Computed values

1. NiRuTa₆ in No. 200: DFT (r2SCAN) unscreened plasma energy of free electrons 3.44 eV, lowest plasmon 22.22 eV, plasmonic quality −ε1/ε2 at 633 nm 0.08, sunlight absorbed by an opaque piece 34 %, daylight through a 10 nm film 12 %, mean interband ε2 from 800 to 2500 nm 58
2. AlCu₂Hf₂ in No. 127: DFT (r2SCAN) unscreened plasma energy of free electrons 3.39 eV, least unscreened plasma energy over polarisations 2.28 eV, lowest plasmon 15.82 eV, plasmonic quality −ε1/ε2 at 633 nm 0.06, sunlight absorbed by an opaque piece 40 %, daylight through a 10 nm film 22 %
3. ScTi3N4 in Cmmm: DFT (r2SCAN) unscreened plasma energy of free electrons 6.09 eV, least unscreened plasma energy over polarisations 6.02 eV, lowest plasmon 12.67 eV, plasmonic quality −ε1/ε2 at 633 nm 2.3, sunlight absorbed by an opaque piece 32 %, daylight through a 10 nm film 77 %; vs measured: Ti0.75Sc0.25N (alloy, Fm-3m): plasma energy 6.7 eV (film, spectroscopic ellipsometry)
4. As₂CaLaPd₅ in No. 123: DFT (r2SCAN) unscreened plasma energy of free electrons 3.50 eV, least unscreened plasma energy over polarisations 2.83 eV, lowest plasmon 11.51 eV, plasmonic quality −ε1/ε2 at 633 nm 0.14, sunlight absorbed by an opaque piece 43 %, daylight through a 10 nm film 29 %
5. Ca4Rh in Pm-3m: DFT (r2SCAN) unscreened plasma energy of free electrons 3.76 eV, lowest plasmon 5.34 eV, plasmonic quality −ε1/ε2 at 633 nm 0.51, sunlight absorbed by an opaque piece 37 %, daylight through a 10 nm film 46 %, mean interband ε2 from 800 to 2500 nm 25
6. Ca2Ni4AsP3 in P-4m2: DFT (r2SCAN) unscreened plasma energy of free electrons 4.01 eV, least unscreened plasma energy over polarisations 3.42 eV, lowest plasmon 17.89 eV, plasmonic quality −ε1/ε2 at 633 nm 0.49, sunlight absorbed by an opaque piece 42 %, daylight through a 10 nm film 47 %
7. NbV₂W₂ in No. 166: DFT (r2SCAN) unscreened plasma energy of free electrons 5.63 eV, lowest plasmon 15.31 eV, plasmonic quality −ε1/ε2 at 633 nm 0.08, sunlight absorbed by an opaque piece 35 %, daylight through a 10 nm film 17 %, width of hyperbolic range 0.00 eV
8. BaRhAl in Pnma: DFT (r2SCAN) unscreened plasma energy of free electrons 3.40 eV, least unscreened plasma energy over polarisations 3.16 eV, lowest plasmon 9.71 eV, plasmonic quality −ε1/ε2 at 633 nm 0.15, sunlight absorbed by an opaque piece 42 %, daylight through a 10 nm film 30 %
9. F₅PtSr in No. 15: DFT (r2SCAN) unscreened plasma energy of free electrons 2.60 eV, least unscreened plasma energy over polarisations 0.06 eV, lowest plasmon 3.18 eV, interband onset 11.61 eV, width of clear window above plasmon 8.44 eV, sunlight absorbed by an opaque piece 68 %
10. BiCaLa₂N in No. 123: r2SCAN+rVV10 unscreened plasma energy of free electrons 4.32 eV, least unscreened plasma energy over polarisations 4.23 eV, lowest plasmon 1.90 eV, width of clear window above plasmon 0.00 eV, sunlight absorbed by an opaque piece 53 %, daylight through a 10 nm film 74 %
11. MgPt2Ge in Cmcm: DFT (r2SCAN) unscreened plasma energy of free electrons 5.06 eV, least unscreened plasma energy over polarisations 3.72 eV, lowest plasmon 16.94 eV, plasmonic quality −ε1/ε2 at 633 nm 0.17, sunlight absorbed by an opaque piece 41 %, daylight through a 10 nm film 27 %
12. Ag₅Ca₂Ga₂ in No. 123: DFT (r2SCAN) unscreened plasma energy of free electrons 5.92 eV, least unscreened plasma energy over polarisations 4.76 eV, lowest plasmon 10.55 eV, plasmonic quality −ε1/ε2 at 633 nm 1.2, sunlight absorbed by an opaque piece 24 %, daylight through a 10 nm film 35 %
13. NiPtAu in I4mm: DFT (r2SCAN) unscreened plasma energy of free electrons 4.29 eV, least unscreened plasma energy over polarisations 3.54 eV, plasmonic quality −ε1/ε2 at 633 nm 0.58, sunlight absorbed by an opaque piece 29 %, daylight through a 10 nm film 20 %, width of hyperbolic range 0.00 eV
14. NdIr3 in R-3m: DFT (r2SCAN) unscreened plasma energy of free electrons 3.03 eV, least unscreened plasma energy over polarisations 2.92 eV, lowest plasmon 14.31 eV, plasmonic quality −ε1/ε2 at 633 nm 0.27, sunlight absorbed by an opaque piece 35 %, daylight through a 10 nm film 16 %
15. Au₄MgSr₂Zn₃ in No. 115: DFT (r2SCAN) unscreened plasma energy of free electrons 5.19 eV, least unscreened plasma energy over polarisations 4.43 eV, lowest plasmon 8.43 eV, plasmonic quality −ε1/ε2 at 633 nm 0.96, sunlight absorbed by an opaque piece 24 %, daylight through a 10 nm film 32 %
16. AgYZr₂ in No. 99: DFT (r2SCAN) unscreened plasma energy of free electrons 3.19 eV, least unscreened plasma energy over polarisations 2.68 eV, lowest plasmon 12.75 eV, plasmonic quality −ε1/ε2 at 633 nm 0.47, sunlight absorbed by an opaque piece 38 %, daylight through a 10 nm film 26 %
17. Au₄Cu₂Y₃ in No. 12: DFT (r2SCAN) unscreened plasma energy of free electrons 5.04 eV, least unscreened plasma energy over polarisations 3.86 eV, lowest plasmon 11.83 eV, plasmonic quality −ε1/ε2 at 633 nm 1.1, sunlight absorbed by an opaque piece 33 %, daylight through a 10 nm film 45 %
18. S₂Sc₃ in No. 166: DFT (r2SCAN) unscreened plasma energy of free electrons 2.66 eV, least unscreened plasma energy over polarisations 2.58 eV, lowest plasmon 12.42 eV, plasmonic quality −ε1/ε2 at 633 nm 0.61, sunlight absorbed by an opaque piece 45 %, daylight through a 10 nm film 49 %
19. PdAu3In3Sn3 in P3m1: DFT (r2SCAN) unscreened plasma energy of free electrons 6.06 eV, least unscreened plasma energy over polarisations 3.96 eV, lowest plasmon 12.24 eV, plasmonic quality −ε1/ε2 at 633 nm 0.67, sunlight absorbed by an opaque piece 25 %, daylight through a 10 nm film 17 %
20. Rh₅Sn₄Sr₂ in No. 69: DFT (r2SCAN) unscreened plasma energy of free electrons 3.36 eV, least unscreened plasma energy over polarisations 1.98 eV, lowest plasmon 11.73 eV, plasmonic quality −ε1/ε2 at 633 nm 0.19, sunlight absorbed by an opaque piece 45 %, daylight through a 10 nm film 37 %
21. Ba2Cu3Ge5 in Ibam: DFT (r2SCAN) unscreened plasma energy of free electrons 3.61 eV, least unscreened plasma energy over polarisations 2.77 eV, lowest plasmon 12.50 eV, plasmonic quality −ε1/ε2 at 633 nm 0.04, sunlight absorbed by an opaque piece 42 %, daylight through a 10 nm film 29 %
22. As₂Pd₇Sb in No. 139: DFT (r2SCAN) unscreened plasma energy of free electrons 4.37 eV, least unscreened plasma energy over polarisations 2.22 eV, lowest plasmon 16.21 eV, plasmonic quality −ε1/ε2 at 633 nm 0.41, sunlight absorbed by an opaque piece 39 %, daylight through a 10 nm film 34 %
23. CrFe₃Sc₂ in No. 194: DFT (r2SCAN) unscreened plasma energy of free electrons 3.09 eV, lowest plasmon 14.80 eV, sunlight absorbed by an opaque piece 41 %, daylight through a 10 nm film 23 %, width of hyperbolic range 0.00 eV, mean interband ε2 from 800 to 2500 nm 39
24. Ag₃InSr₂ in No. 8: DFT (r2SCAN) unscreened plasma energy of free electrons 3.32 eV, least unscreened plasma energy over polarisations 2.67 eV, lowest plasmon 8.34 eV, plasmonic quality −ε1/ε2 at 633 nm 0.53, sunlight absorbed by an opaque piece 34 %, daylight through a 10 nm film 34 %